DFT results

Crystal	Space group	System	Theory	Remark	Calculated minimum direct band gap [eV]	experiment
Ba2HfOS3	Immm	-	r2SCAN	-	2.031	-
CaLa2HfO6	P21/c	-	PBEsol	-	4.434	-
Fr2ScAgCl6	Fm-3m	-	HISS+SOC	-	5.881	-
Bi2Ti2O7	C2/m	-	HSE06	-	3.789	Bi2Ti2O7 (pyrochlore, Fd-3m): band gap 2.8 eV (approximate)
Ga4AlPSb4	R3m	(11-20) surface, film 8.5 angstroms in thickness	HSE06	-	1.567	-
SrZnO2	Pnma	(010) surface, film 8.3 angstroms in thickness	HLE16	-	2.738	SrZnO2 (Pnma): band gap 3.95 eV (nanostructure, optical absorption edge)
AcScTeO6	P312	-	HSE06	-	4.878	-
CsO3Br	R3m	(11-20) surface, 16.1 Å film	HISS+SOC	-	6.695	-
Sr3SiO	Pnma	(001) surface, 10.6 Å film	HSE12s	-	0.347	bulk Sr3SiO (Pnma): band gap 0.84 eV (powder, diffuse reflectance)
GaAl3P2Sb2	Cm	(010) surface, film 8.2 angstroms in thickness	HSE06	-	1.878	-
ordered Cd0.25Zn0.75S	R3m	(11-20) surface, film 3.9 angstroms in thickness	HISS	-	4.200	Cd0.25Zn0.75S (alloy, P63mc): band gap 3.2 eV (film, optical absorption)
ordered In0.8Ga0.2P	I-4	(100) surface, film 18.3 angstroms in thickness	r2SCAN+D3(BJ)-ATM	-	1.431	bulk In0.8Ga0.2P (alloy, F-43m): band gap 1.54 eV (single crystal, 300 K, direct, absorption)
ZnWN2	P63/mmc	(11-20) surface, film 5.8 angstroms in thickness	HSE06	-	0.663	-
InSe2	C2/m	sheet, 1-layer-thick film	HSE03	-	1.474	-
Ga3Al2NP4	Cm	(010) surface, film 7.5 angstroms in thickness	PBEsol	-	1.510	-
RbLiSe	P4/nmm	(100) surface, film 16.0 angstroms in thickness	HSE06	-	3.027	-
Ga2O3	Pbcn	(100) surface, 14.7 Å film	PBEsol	doubtful: the cell isn't fully relaxed	2.364	bulk Ga2O3 (β, C2/m): smallest direct gap 4.9 eV (ARPES)
ordered Zr0.5Ti0.5S2	P2/m	sheet, 1-layer-thick film	r2SCAN	-	0.747	-
MgZn5Se4Te2	P31m	(10-10) surface, film 6.2 angstroms in thickness	HSE06	-	3.323	-
CuBiSF2	Cmcm	-	HSE06	-	3.354	-
MgTiN2	R-3m	(11-20) surface, film 10.5 angstroms in thickness	HSE06	-	1.634	-
TlCdInBr6	-	(11-20) film, about 10 Å thick, with Cl for the outermost Br	HISS+SOC	-	4.377	-
Mg2Sn2GeO8	C2/m	(100) surface, 15.0 Å film	HSE06	-	4.373	-
Sn3S3Se2Te	Cm	sheet, 2 layers	HSE12s+SOC	-	0.379	-